[r²SCAN, harmonic] SrTeO4 (#60): minimum optical phonon frequency at q = 0 (r2SCAN, imaginary given as negative) = 45 cm⁻¹, largest vibrational wavenumber at the Brillouin-zone centre (r2SCAN, LO shift omitted) = 789 cm⁻¹, min. cell-doubling phonon freq. (r2SCAN, imaginary as negative) = 23 cm⁻¹, r2SCAN most negative phonon frequency (0 if no imaginary modes) = 0 cm⁻¹, maximum phonon frequency (r2SCAN) = 792 cm⁻¹, average phonon frequency (r2SCAN) = 362 cm⁻¹
[r²SCAN, harmonic] Ti3ZnC2 (#194), element: Zn, at: M: minimum optical phonon frequency at q = 0 (r2SCAN, imaginary given as negative) = 55 cm⁻¹, largest vibrational wavenumber at the Brillouin-zone centre (r2SCAN, LO shift omitted) = 665 cm⁻¹, min. cell-doubling phonon freq. (r2SCAN, imaginary as negative) = 34 cm⁻¹, r2SCAN most negative phonon frequency (0 if no imaginary modes) = 0 cm⁻¹, maximum phonon frequency (r2SCAN) = 710 cm⁻¹, average phonon frequency (r2SCAN) = 362 cm⁻¹
[r²SCAN, harmonic] Hf2ZnN (#194): minimum optical phonon frequency at q = 0 (r2SCAN, imaginary given as negative) = 48 cm⁻¹, largest vibrational wavenumber at the Brillouin-zone centre (r2SCAN, LO shift omitted) = 542 cm⁻¹, min. cell-doubling phonon freq. (r2SCAN, imaginary as negative) = 31 cm⁻¹, r2SCAN most negative phonon frequency (0 if no imaginary modes) = 0 cm⁻¹, maximum phonon frequency (r2SCAN) = 557 cm⁻¹, average phonon frequency (r2SCAN) = 226 cm⁻¹
[r²SCAN, harmonic] ThTc2Si2 (#139): minimum optical phonon frequency at q = 0 (r2SCAN, imaginary given as negative) = 78 cm⁻¹, largest vibrational wavenumber at the Brillouin-zone centre (r2SCAN, LO shift omitted) = 387 cm⁻¹, min. cell-doubling phonon freq. (r2SCAN, imaginary as negative) = 63 cm⁻¹, r2SCAN most negative phonon frequency (0 if no imaginary modes) = 0 cm⁻¹, maximum phonon frequency (r2SCAN) = 395 cm⁻¹, average phonon frequency (r2SCAN) = 215 cm⁻¹
[r²SCAN, harmonic] MoO2 (#62): minimum optical phonon frequency at q = 0 (r2SCAN, imaginary given as negative) = 133 cm⁻¹, largest vibrational wavenumber at the Brillouin-zone centre (r2SCAN, LO shift omitted) = 798 cm⁻¹, min. cell-doubling phonon freq. (r2SCAN, imaginary as negative) = 77 cm⁻¹, r2SCAN most negative phonon frequency (0 if no imaginary modes) = 0 cm⁻¹, maximum phonon frequency (r2SCAN) = 804 cm⁻¹, average phonon frequency (r2SCAN) = 421 cm⁻¹ [experimental value: MoO2 (monoclinic, P21/c): highest zone-centre phonon 740 cm⁻¹ (film, Raman spectroscopy)]
[r²SCAN, harmonic] YbBr2 (#225): minimum optical phonon frequency at q = 0 (r2SCAN, imaginary given as negative) = 79 cm⁻¹, largest vibrational wavenumber at the Brillouin-zone centre (r2SCAN, LO shift omitted) = 128 cm⁻¹, min. cell-doubling phonon freq. (r2SCAN, imaginary as negative) = -39 cm⁻¹, r2SCAN most negative phonon frequency (0 if no imaginary modes) = -39 cm⁻¹, maximum phonon frequency (r2SCAN) = 146 cm⁻¹
[r²SCAN, harmonic] Ni2SbTe (#187): minimum optical phonon frequency at q = 0 (r2SCAN, imaginary given as negative) = 115 cm⁻¹, largest vibrational wavenumber at the Brillouin-zone centre (r2SCAN, LO shift omitted) = 226 cm⁻¹, min. cell-doubling phonon freq. (r2SCAN, imaginary as negative) = 62 cm⁻¹, r2SCAN most negative phonon frequency (0 if no imaginary modes) = 0 cm⁻¹, maximum phonon frequency (r2SCAN) = 236 cm⁻¹, average phonon frequency (r2SCAN) = 136 cm⁻¹
[r²SCAN, harmonic] SrZnO2 (Pnma): minimum optical phonon frequency at q = 0 (r2SCAN, imaginary given as negative) = 42 cm⁻¹, largest vibrational wavenumber at the Brillouin-zone centre (r2SCAN, LO shift omitted) = 652 cm⁻¹, min. cell-doubling phonon freq. (r2SCAN, imaginary as negative) = 30 cm⁻¹, r2SCAN most negative phonon frequency (0 if no imaginary modes) = 0 cm⁻¹, maximum phonon frequency (r2SCAN) = 655 cm⁻¹, average phonon frequency (r2SCAN) = 269 cm⁻¹
[r²SCAN+rVV10, harmonic] Mg2CdSe3 (#9), element: Cd: minimum optical phonon frequency at q = 0 (r2SCAN, imaginary given as negative) = 42 cm⁻¹, largest vibrational wavenumber at the Brillouin-zone centre (r2SCAN, LO shift omitted) = 302 cm⁻¹, min. cell-doubling phonon freq. (r2SCAN, imaginary as negative) = 33 cm⁻¹, r2SCAN most negative phonon frequency (0 if no imaginary modes) = 0 cm⁻¹, maximum phonon frequency (r2SCAN) = 327 cm⁻¹, average phonon frequency (r2SCAN) = 170 cm⁻¹
[r²SCAN+rVV10, harmonic] SrGa2S4 (#66): minimum optical phonon frequency at q = 0 (r2SCAN, imaginary given as negative) = 61 cm⁻¹, largest vibrational wavenumber at the Brillouin-zone centre (r2SCAN, LO shift omitted) = 410 cm⁻¹, min. cell-doubling phonon freq. (r2SCAN, imaginary as negative) = 37 cm⁻¹, r2SCAN most negative phonon frequency (0 if no imaginary modes) = 0 cm⁻¹, maximum phonon frequency (r2SCAN) = 410 cm⁻¹, average phonon frequency (r2SCAN) = 211 cm⁻¹
[r²SCAN, harmonic] LaNi2Al3 (#191), element: Ni: minimum optical phonon frequency at q = 0 (r2SCAN, imaginary given as negative) = 113 cm⁻¹, largest vibrational wavenumber at the Brillouin-zone centre (r2SCAN, LO shift omitted) = 424 cm⁻¹, min. cell-doubling phonon freq. (r2SCAN, imaginary as negative) = 71 cm⁻¹, r2SCAN most negative phonon frequency (0 if no imaginary modes) = 0 cm⁻¹, maximum phonon frequency (r2SCAN) = 432 cm⁻¹, average phonon frequency (r2SCAN) = 194 cm⁻¹
[r²SCAN, harmonic] wurtzite-derived Zn3MoN4: minimum optical phonon frequency at q = 0 (r2SCAN, imaginary given as negative) = 108 cm⁻¹, largest vibrational wavenumber at the Brillouin-zone centre (r2SCAN, LO shift omitted) = 848 cm⁻¹, min. cell-doubling phonon freq. (r2SCAN, imaginary as negative) = 73 cm⁻¹, r2SCAN most negative phonon frequency (0 if no imaginary modes) = 0 cm⁻¹, maximum phonon frequency (r2SCAN) = 854 cm⁻¹, average phonon frequency (r2SCAN) = 368 cm⁻¹
[r²SCAN, harmonic] La2RuRh4B4 (#69): minimum optical phonon frequency at q = 0 (r2SCAN, imaginary given as negative) = 101 cm⁻¹, largest vibrational wavenumber at the Brillouin-zone centre (r2SCAN, LO shift omitted) = 690 cm⁻¹, min. cell-doubling phonon freq. (r2SCAN, imaginary as negative) = 60 cm⁻¹, r2SCAN most negative phonon frequency (0 if no imaginary modes) = 0 cm⁻¹, maximum phonon frequency (r2SCAN) = 690 cm⁻¹, average phonon frequency (r2SCAN) = 280 cm⁻¹
[r²SCAN+rVV10, harmonic] HgCd3S4 (#215): minimum optical phonon frequency at q = 0 (r2SCAN, imaginary given as negative) = 31 cm⁻¹, largest vibrational wavenumber at the Brillouin-zone centre (r2SCAN, LO shift omitted) = 290 cm⁻¹, min. cell-doubling phonon freq. (r2SCAN, imaginary as negative) = 25 cm⁻¹, r2SCAN most negative phonon frequency (0 if no imaginary modes) = 0 cm⁻¹, maximum phonon frequency (r2SCAN) = 301 cm⁻¹, average phonon frequency (r2SCAN) = 169 cm⁻¹
[r²SCAN, harmonic] YTa2N4 (#63): minimum optical phonon frequency at q = 0 (r2SCAN, imaginary given as negative) = 70 cm⁻¹, largest vibrational wavenumber at the Brillouin-zone centre (r2SCAN, LO shift omitted) = 742 cm⁻¹, min. cell-doubling phonon freq. (r2SCAN, imaginary as negative) = 52 cm⁻¹, r2SCAN most negative phonon frequency (0 if no imaginary modes) = 0 cm⁻¹, maximum phonon frequency (r2SCAN) = 744 cm⁻¹, average phonon frequency (r2SCAN) = 363 cm⁻¹
[r²SCAN, harmonic] Ca2AsI (#166), element: Ca: minimum optical phonon frequency at q = 0 (r2SCAN, imaginary given as negative) = 60 cm⁻¹, largest vibrational wavenumber at the Brillouin-zone centre (r2SCAN, LO shift omitted) = 233 cm⁻¹, min. cell-doubling phonon freq. (r2SCAN, imaginary as negative) = 43 cm⁻¹, r2SCAN most negative phonon frequency (0 if no imaginary modes) = 0 cm⁻¹, maximum phonon frequency (r2SCAN) = 255 cm⁻¹, average phonon frequency (r2SCAN) = 133 cm⁻¹
[r²SCAN, harmonic] Cs2Pd3S4 (#69): minimum optical phonon frequency at q = 0 (r2SCAN, imaginary given as negative) = 48 cm⁻¹, largest vibrational wavenumber at the Brillouin-zone centre (r2SCAN, LO shift omitted) = 355 cm⁻¹, min. cell-doubling phonon freq. (r2SCAN, imaginary as negative) = 14 cm⁻¹, r2SCAN most negative phonon frequency (0 if no imaginary modes) = 0 cm⁻¹, maximum phonon frequency (r2SCAN) = 355 cm⁻¹, average phonon frequency (r2SCAN) = 173 cm⁻¹
[r²SCAN, harmonic] ScTi4S8 (R-3m): minimum optical phonon frequency at q = 0 (r2SCAN, imaginary given as negative) = 123 cm⁻¹, largest vibrational wavenumber at the Brillouin-zone centre (r2SCAN, LO shift omitted) = 402 cm⁻¹, min. cell-doubling phonon freq. (r2SCAN, imaginary as negative) = -52 cm⁻¹, r2SCAN most negative phonon frequency (0 if no imaginary modes) = -52 cm⁻¹, maximum phonon frequency (r2SCAN) = 418 cm⁻¹
[r²SCAN, harmonic] AgCu2PS4 (#121): minimum optical phonon frequency at q = 0 (r2SCAN, imaginary given as negative) = 35 cm⁻¹, largest vibrational wavenumber at the Brillouin-zone centre (r2SCAN, LO shift omitted) = 476 cm⁻¹, min. cell-doubling phonon freq. (r2SCAN, imaginary as negative) = 42 cm⁻¹, r2SCAN most negative phonon frequency (0 if no imaginary modes) = 0 cm⁻¹, maximum phonon frequency (r2SCAN) = 508 cm⁻¹, average phonon frequency (r2SCAN) = 217 cm⁻¹
[r²SCAN+rVV10, harmonic] ScInS3 (I41/amd): minimum optical phonon frequency at q = 0 (r2SCAN, imaginary given as negative) = 41 cm⁻¹, largest vibrational wavenumber at the Brillouin-zone centre (r2SCAN, LO shift omitted) = 383 cm⁻¹, min. cell-doubling phonon freq. (r2SCAN, imaginary as negative) = 28 cm⁻¹, r2SCAN most negative phonon frequency (0 if no imaginary modes) = 0 cm⁻¹, maximum phonon frequency (r2SCAN) = 392 cm⁻¹, average phonon frequency (r2SCAN) = 210 cm⁻¹
[r²SCAN, harmonic] Zr5Al3N (P63/mcm): minimum optical phonon frequency at q = 0 (r2SCAN, imaginary given as negative) = 22 cm⁻¹, largest vibrational wavenumber at the Brillouin-zone centre (r2SCAN, LO shift omitted) = 570 cm⁻¹, min. cell-doubling phonon freq. (r2SCAN, imaginary as negative) = 30 cm⁻¹, r2SCAN most negative phonon frequency (0 if no imaginary modes) = 0 cm⁻¹, maximum phonon frequency (r2SCAN) = 570 cm⁻¹, average phonon frequency (r2SCAN) = 222 cm⁻¹
[r²SCAN, harmonic] AgZn2F5 (#12), element: F: minimum optical phonon frequency at q = 0 (r2SCAN, imaginary given as negative) = -17 cm⁻¹, largest vibrational wavenumber at the Brillouin-zone centre (r2SCAN, LO shift omitted) = 534 cm⁻¹, min. cell-doubling phonon freq. (r2SCAN, imaginary as negative) = -37 cm⁻¹, r2SCAN most negative phonon frequency (0 if no imaginary modes) = -37 cm⁻¹, maximum phonon frequency (r2SCAN) = 548 cm⁻¹
[r²SCAN, harmonic] Ca2Ta2O7 (#227), element: Ca: minimum optical phonon frequency at q = 0 (r2SCAN, imaginary given as negative) = 53 cm⁻¹, largest vibrational wavenumber at the Brillouin-zone centre (r2SCAN, LO shift omitted) = 911 cm⁻¹, min. cell-doubling phonon freq. (r2SCAN, imaginary as negative) = 51 cm⁻¹, r2SCAN most negative phonon frequency (0 if no imaginary modes) = 0 cm⁻¹, maximum phonon frequency (r2SCAN) = 918 cm⁻¹, average phonon frequency (r2SCAN) = 340 cm⁻¹
[r²SCAN, harmonic] Ti4N5 (#87): minimum optical phonon frequency at q = 0 (r2SCAN, imaginary given as negative) = 92 cm⁻¹, largest vibrational wavenumber at the Brillouin-zone centre (r2SCAN, LO shift omitted) = 640 cm⁻¹, min. cell-doubling phonon freq. (r2SCAN, imaginary as negative) = 84 cm⁻¹, r2SCAN most negative phonon frequency (0 if no imaginary modes) = 0 cm⁻¹, maximum phonon frequency (r2SCAN) = 718 cm⁻¹, average phonon frequency (r2SCAN) = 407 cm⁻¹
[r²SCAN, harmonic] In5S7 (#12): minimum optical phonon frequency at q = 0 (r2SCAN, imaginary given as negative) = 25 cm⁻¹, largest vibrational wavenumber at the Brillouin-zone centre (r2SCAN, LO shift omitted) = 335 cm⁻¹, min. cell-doubling phonon freq. (r2SCAN, imaginary as negative) = 17 cm⁻¹, r2SCAN most negative phonon frequency (0 if no imaginary modes) = 0 cm⁻¹, maximum phonon frequency (r2SCAN) = 338 cm⁻¹, average phonon frequency (r2SCAN) = 171 cm⁻¹
[r²SCAN, harmonic] ScO (Pmmn): minimum optical phonon frequency at q = 0 (r2SCAN, imaginary given as negative) = 81 cm⁻¹, largest vibrational wavenumber at the Brillouin-zone centre (r2SCAN, LO shift omitted) = 523 cm⁻¹, min. cell-doubling phonon freq. (r2SCAN, imaginary as negative) = 52 cm⁻¹, r2SCAN most negative phonon frequency (0 if no imaginary modes) = 0 cm⁻¹, maximum phonon frequency (r2SCAN) = 523 cm⁻¹, average phonon frequency (r2SCAN) = 318 cm⁻¹
[r²SCAN, harmonic] Zr3SnO8 (#121): minimum optical phonon frequency at q = 0 (r2SCAN, imaginary given as negative) = 44 cm⁻¹, largest vibrational wavenumber at the Brillouin-zone centre (r2SCAN, LO shift omitted) = 717 cm⁻¹, min. cell-doubling phonon freq. (r2SCAN, imaginary as negative) = -38 cm⁻¹, r2SCAN most negative phonon frequency (0 if no imaginary modes) = -38 cm⁻¹, maximum phonon frequency (r2SCAN) = 748 cm⁻¹
[r²SCAN+rVV10, harmonic] Sn4SbTe3 (#139): minimum optical phonon frequency at q = 0 (r2SCAN, imaginary given as negative) = -7 cm⁻¹, largest vibrational wavenumber at the Brillouin-zone centre (r2SCAN, LO shift omitted) = 115 cm⁻¹, min. cell-doubling phonon freq. (r2SCAN, imaginary as negative) = 29 cm⁻¹, maximum phonon frequency (r2SCAN) = 128 cm⁻¹
[r²SCAN+rVV10, harmonic] SrCaZn3 (#63): minimum optical phonon frequency at q = 0 (r2SCAN, imaginary given as negative) = 49 cm⁻¹, largest vibrational wavenumber at the Brillouin-zone centre (r2SCAN, LO shift omitted) = 178 cm⁻¹, min. cell-doubling phonon freq. (r2SCAN, imaginary as negative) = 22 cm⁻¹, r2SCAN most negative phonon frequency (0 if no imaginary modes) = 0 cm⁻¹, maximum phonon frequency (r2SCAN) = 185 cm⁻¹, average phonon frequency (r2SCAN) = 114 cm⁻¹
[r²SCAN, harmonic] PbTi2O6 (#60): minimum optical phonon frequency at q = 0 (r2SCAN, imaginary given as negative) = 65 cm⁻¹, largest vibrational wavenumber at the Brillouin-zone centre (r2SCAN, LO shift omitted) = 820 cm⁻¹, min. cell-doubling phonon freq. (r2SCAN, imaginary as negative) = 38 cm⁻¹, r2SCAN most negative phonon frequency (0 if no imaginary modes) = 0 cm⁻¹, maximum phonon frequency (r2SCAN) = 820 cm⁻¹, average phonon frequency (r2SCAN) = 363 cm⁻¹
[r²SCAN, harmonic] CsAcNb2O7 (#123): minimum optical phonon frequency at q = 0 (r2SCAN, imaginary given as negative) = 46 cm⁻¹, largest vibrational wavenumber at the Brillouin-zone centre (r2SCAN, LO shift omitted) = 936 cm⁻¹, min. cell-doubling phonon freq. (r2SCAN, imaginary as negative) = 22 cm⁻¹, r2SCAN most negative phonon frequency (0 if no imaginary modes) = 0 cm⁻¹, maximum phonon frequency (r2SCAN) = 936 cm⁻¹, average phonon frequency (r2SCAN) = 311 cm⁻¹
[r²SCAN, harmonic] SrZn5 (#191): minimum optical phonon frequency at q = 0 (r2SCAN, imaginary given as negative) = 94 cm⁻¹, largest vibrational wavenumber at the Brillouin-zone centre (r2SCAN, LO shift omitted) = 213 cm⁻¹, min. cell-doubling phonon freq. (r2SCAN, imaginary as negative) = 53 cm⁻¹, r2SCAN most negative phonon frequency (0 if no imaginary modes) = 0 cm⁻¹, maximum phonon frequency (r2SCAN) = 222 cm⁻¹, average phonon frequency (r2SCAN) = 122 cm⁻¹